GaAl4PAs4 (space group Imm2) / GFN1-xTB (tight binding) / Debye temperature (elastic): 332.9 K
HfMnIrRh (space group F-43m) / PET-OMat-S (machine-learned potential) / lowest optical phonon frequency at Γ (imaginary shown as negative): 138.9 cm⁻¹
L10 TaIr / DFT-r2SCAN / D(E) averaged from about 0.2 eV below to about 0.2 eV above E_F: 0.701 states/eV per atom / average Fermi velocity: 6.609 10⁵ m/s
MgPbSn2Te4 (space group P2/m) / LDA (VWN) / calculated energy band gap: 0.00 eV
Cu (space group Fm-3m), +1% biaxial strain in the (110) plane / DFT-PBEsol / ρ(300 K): 1.7 μΩ cm; vs experiment: unstrained Cu (Fm-3m): resistivity = 1.678 μΩ cm (polycrystal, 293 K, handbook value)
Rh6CuNiAl4 (space group I4/mmm), under biaxial strain of -1.5% in the (100) plane / DFT-PBEsol / D(E) averaged from about 0.4 eV below to about 0.4 eV above E_F: 0.694 states/eV per atom / spin polarisation of the electronic states near the Fermi level: -25.05 % / largest on-site spin moment: 0.882 μB / strain energy: 7.890 meV per atom / avg. in-plane stress (+ = tension): -6.721 GPa
Ga3AlAsSb2P (space group Pm) / DFT (LDA) / V/N: 24.2 Å³/atom
CaGa2Sb2O7 (space group R32) / OFR2 (remark: doubtful) / direction-averaged hole mass m_h (harmonic mean): 2.500 m₀